First-principles data

[r²SCAN+U] SrZnCo2F8 (space group P2/m): K0 = 61 GPa
[DFT-r2SCAN] Ti3Ni3PdAs4 (space group Pm): K0 = 148 GPa
[r²SCAN+rVV10] AgCuInGaTe4 (space group I-4): K0 = 51 GPa
[DFT-r2SCAN] Ca3RuN3 (space group Cmcm): K0 = 95 GPa
[r²SCAN+rVV10] Cu2HgSiTe3S (space group Cm): K0 = 60 GPa
[r²SCAN+rVV10] CeSb (space group Fm-3m): K0 = 52 GPa; vs lab value: bulk modulus 71.5 GPa (powder, high-pressure X-ray diffraction)
[r²SCAN+rVV10] rocksalt PbPo: K0 = 42 GPa
[r²SCAN+rVV10] mitrofanovite Pt3Te4 (space group R-3m): K0 = 66 GPa
[r²SCAN+rVV10] ZnPSeS2 (space group C2/m): K0 = 33 GPa
[r²SCAN+U] garnet-type Ca3Fe2Ge3O12: K0 = 141 GPa
[DFT-r2SCAN] W2Ni8Pt (space group C2/m): K0 = 249 GPa
[DFT-r2SCAN] Ca2Ir2InSn3 (space group Cm): K0 = 84 GPa
[DFT-r2SCAN] LaScMnGe2 (space group I-4m2): K0 = 77 GPa
[DFT-r2SCAN] SnB4S7 (space group Pmn21): K0 = 59 GPa
[DFT-r2SCAN] CaSc2SiN4 (space group Cmcm): K0 = 174 GPa
[DFT-r2SCAN] NaCl-type TbAs: K0 = 83 GPa
[DFT-r2SCAN] Al4Sb2O9 (space group Pbam): K0 = 125 GPa
[DFT-r2SCAN] Pd2CuAu4 (space group C2/m): K0 = 164 GPa
[r²SCAN+rVV10] AgPSe4 (space group P-1): K0 = 15 GPa
[r²SCAN+rVV10] C16H10N4 (space group P-1): K0 = 15 GPa
[DFT-r2SCAN] ivsite (Na3(HSO4)(SO4)): K0 = 39 GPa
[DFT-r2SCAN] ScRh4ZnAl2 (space group P4/mmm): K0 = 192 GPa
[DFT-r2SCAN] TbCd3 (space group P63/mmc): K0 = 64 GPa
[DFT-r2SCAN] Mn2NiCuSb2 (space group R3m): K0 = 101 GPa
[DFT-r2SCAN] Mg2PtBi (space group P4/mmm): K0 = 64 GPa
[DFT-r2SCAN] Sr8PtIn2 (space group C2/m): K0 = 21 GPa
[DFT-r2SCAN] La2Ir4CuSi3 (space group P-4m2): K0 = 173 GPa
[DFT-r2SCAN] Ag5In (space group C2/m): K0 = 97 GPa
[DFT-r2SCAN] Co5GaAl4 (space group P4/mmm): K0 = 176 GPa
[DFT-r2SCAN] CoSnS (space group P21/c): K0 = 119 GPa
[r²SCAN+rVV10] VO3 (space group C2/m): K0 = 39 GPa
[DFT-r2SCAN] Mg2AuZn3 (space group R-3m): K0 = 90 GPa